Computed values

mBJ run on rhombohedral CsLuZn3Se5 in R3m finished: calculated excess of the least direct gap over the band gap in mBJ = 0.16 eV
r2SCAN run on TiTa2WN4 in P-6m2 finished: volume = 10.4 Å³ per atom
r2SCAN run on Y2Co3Ni in C2/c finished: largest atomic moment = 1.65 μB, magnetisation = 0.40 T, size of the spin polarisation at Fermi level = 37 %, lead of parallel spins over the best other order = 29 meV per magnetic atom
r2SCAN run on Eu-123 (Ba2EuCu3O7) finished: formation energy = -1.93 eV per atom
PBEsol+U+V (U and V by linear response) run on tetragonal BeMnSiO4 in I-4, element: Mn finished: largest moment of an atom by PBEsol+U+V = 4.18 μB
r2SCAN+U run on V2O5 in C2/m finished: density = 3.38 g/cm³, energy above competing phases = 8 meV/atom [lab value: V2O5 (Pmmn): density 3.36 g/cm³ (293 K)]
HSEsol run on trigonal AgScP2Se6 in P-31c finished: calculated least direct gap = 2.50 eV, density = 4.65 g/cm³, energy above competing phases = -53 meV/atom
HSE06 run on tetragonal La2HfO4Cl2 in I4/mmm finished: calculated band gap = 5.30 eV
r2SCAN run on rhombohedral Sr3ZnRhO6 in R-3c finished: volume = 13.4 Å³ per atom [lab value: volume 13.48 Å³/atom (diffraction)]
r2SCAN+rVV10 run on orthorhombic VOCl in Pmmn finished: net magnetic moment = 0.00 μB per atom
r2SCAN0 run on trigonal Na2ZrF6 in P312 finished: net magnetic moment = 0.00 μB per atom
PBE run on alpha-PbF2 finished: calculated least direct gap = 4.58 eV [lab value: PbF2 (cubic, Fm-3m): band gap 5.0 eV]
r2SCAN run on tetragonal CsAlGeSi4 in I-4m2 finished: density = 3.40 g/cm³, energy above competing phases = 88 meV/atom, cohesive energy = 3.85 eV/atom, states at Fermi level = 0.11 per eV per atom
r2SCAN run on orthorhombic Na2YbCdSb2 in Pmc21 finished: net magnetic moment = 0.00 μB per atom
r2SCAN+rVV10 run on orthorhombic MnCoB4 in Pmn21 finished: volume = 7.2 Å³ per atom
r2SCAN+rVV10 run on orthorhombic SnSi2S6 in Fdd2 finished: net magnetic moment = 0.00 μB per atom